Computed values

With BEEF-vdW, we obtain for Ni4PtFe (space group No. 12) (+3.6% shear strain between [001] and [010]) an average DOS within approximately ±0.2 eV of the Fermi level of 0.811 states/eV per atom, a spin polarization around the Fermi energy of -60.52 % and a largest on-site spin moment of 2.851 μ_B.
With HSE, we obtain for PbSnCd2P3As (space group No. 1) (on the lattice of Cd2SnPbP3Sb) a calculated min. direct gap of 0.151 eV.
Calculations on Bi10NbTiLa6 (space group No. 162) (+1% biaxial strain in the (0001) plane) with GGA-PBEsol yield an average DOS within approximately ±0.4 eV of the Fermi level of 0.588 states/eV per atom and a direction-averaged in-plane stress σip (positive for tension) of 0.944 GPa.
With r2SCAN-L, we obtain for W4BC (space group P2/c) an average DOS within approximately ±0.4 eV of the Fermi level of 0.443 states/eV per atom.
Calculations on Ru3AgNi2Pt2 (space group No. 107) with r²SCAN yield an average DOS within approximately ±0.2 eV of the Fermi level of 1.489 states/eV per atom.
With PBEsol+SOC, we obtain for HfMn2Cu (space group P4/mmm) an average DOS within approximately ±0.2 eV of the Fermi level of 1.051 states/eV per atom, a largest on-site spin moment of 2.417 μ_B and a largest absolute orbital contribution to an atom's magnetic moment of 0.041 μ_B.
With GGA-PBEsol, we obtain for In2Al3AsBi4 (space group No. 160) a bulk modulus B0 of 43 GPa.
Calculations on hafnium germanate (space group No. 119) with M08-HX yield a calculated band gap of 8.5 eV.
With r²SCAN, we obtain for Ta2SrK2O7 (space group No. 139) an electron band mass of 0.46 m_0.
Calculations on Sn4PbO9 (space group No. 5) with HSE12s yield an electron band mass of 1.38 m_0.
With MACE-MPA-0+D3(BJ) (machine-learned potential), we obtain for Au2Cs3I (space group No. 123) a c44 of 8.24 GPa, a Poisson's ratio (Voigt–Reuss–Hill average) of 0.269, a longitudinal sound speed in the polycrystalline material of 1.992 km/s, a polycrystalline transverse sound velocity of 1.121 km/s and a Debye characteristic temperature from elastic data of 108.1 K.
Calculations on δ-SnAu (+1% biaxial strain in the (0001) plane) with r²SCAN yield an average DOS within approximately ±0.2 eV of the Fermi level of 0.320 states/eV per atom, a Fermi velocity averaged over the Fermi surface of 12.00 10⁵ m/s, an elastic strain energy of 2.219 meV/atom and a direction-averaged in-plane stress σip (positive for tension) of 1.527 GPa.
With HSEsol, we obtain for UTlF6 (space group No. 148) a total magnetic moment per atom of 0.1 μB/atom.
With MS-PBEl, we obtain for manganese disulfide (space group No. 186) (spins up-up-down-down) a total magnetic moment per atom of 0.0 μB/atom.
Calculations on ordered HfSe1.75Te0.25 (space group No. 156) (-1.5% biaxial strain in the (0001) plane) with vdW-DF-cx yield an average DOS within approximately ±0.4 eV of the Fermi level of 0.179 states/eV per atom.
With PBEsol+DMFT, we obtain for TiNb3Co7Pt (space group R3m) a calculated band gap of 0.0 eV.
Calculations on NbSiSe (space group No. 129) with r2SCAN+D3(BJ) yield an average DOS within approximately ±0.2 eV of the Fermi level of 0.394 states/eV per atom.
With r²SCAN, we obtain for CuWBa2O6 (space group No. 139) (+1% biaxial strain in the (001) plane) a largest on-site spin moment of 0.695 μ_B, an elastic strain energy of 1.973 meV/atom and a direction-averaged in-plane stress σip (positive for tension) of 2.395 GPa.
Calculations on Pt3Pd2Co4Fe (space group No. 25) (at 15 GPa) with PBEsol+DMFT yield a largest screened d-shell local moment in the paramagnetic phase of 2.506 μ_B and a max. d-shell μ_inst of 2.761 μ_B.
Calculations on Li2SrNb2O7 (space group I4/mmm) with GW (G0W0@r2SCAN) yield a calculated min. direct gap of 3.491 eV.
Calculations on AlPtCoTi (space group No. 51) (+0.75% uniaxial strain along [010]) with r²SCAN yield an a-axis lattice constant of 5.463 angstrom, a lattice parameter b of 3.707 angstrom, a c-axis length of 5.439 angstrom, a calculated density of 9.917 g/cm^3, a mean nearest-neighbour distance of 2.557 angstrom and a minimum first-shell distance around Pt of 2.579 angstrom.
With rev-vdW-DF2, we obtain for As2S2Te (space group R3m) a calculated density of 4.990 g/cm^3, a mean nearest-neighbour distance of 2.665 angstrom, an a-axis lattice constant of 3.786 angstrom, a c-axis length of 27.48 angstrom and an average distance from the As site to its 6 nearest neighbors of 2.693 angstrom.
With LDA, we obtain for tantalum ditelluride (space group No. 194) an average DOS within approximately ±0.4 eV of the Fermi level of 0.633 states/eV per atom.
Calculations on PrNi5 (space group P6/mmm) with MGGAC yield a spin polarization around the Fermi energy of -42.47 % and a largest on-site spin moment of 1.842 μ_B.
In the lab, PbO (Pbcm) at ambient pressure shows a volume of 19.30 Å³/atom (diffraction). With PET-OMAD-S+D3(BJ) (machine-learned potential), we obtain for beta-PbO (space group Pbcm) (at 2 GPa) an average volume per atom of 17 Å³ per atom.
With MACE-MPA-0 (machine-learned potential), we obtain for Ni5InCu4Bi2 (space group Cm) a formation energy of 0.1 eV/atom.
With r²SCAN, we obtain for Al2PtZn2IrMn2 (space group No. 115) a calculated density of 10.04 g/cm^3, a mean nearest-neighbour distance of 2.630 angstrom, an a-axis lattice constant of 4.378 angstrom, a c-axis length of 5.884 angstrom and an average distance from the Zn site to its 8 nearest neighbors of 2.637 angstrom.
Calculations on Al4InNSb4 (space group No. 82) (at 1 GPa) with r²SCAN yield a bulk modulus B0 of 73 GPa.
Calculations on CdPb2SSe2 (space group No. 107) (+1.6% biaxial strain in the (001) plane, other dimensions held) with HSE yield a calculated band gap of 0.6 eV.
Calculations on LuY4P5 (space group No. 87) with WC (remark: doubtful: it includes the strain energy of another functional's geometry) yield a formation energy of -1.7 eV/atom.
Calculations on NiBa4AsO8 (space group No. 65) (on the lattice of Ba4NiSbO8) with HSE yield a largest on-site spin moment of 1.178 μ_B.
With GGA-PBEsol, we obtain for Cu2USr2S5 (space group No. 12) (+2% uniaxial strain along [001]) a maximum distance from U to its first-shell neighbors of 2.709 angstrom and a mean transverse strain ε_trans of -0.475 %.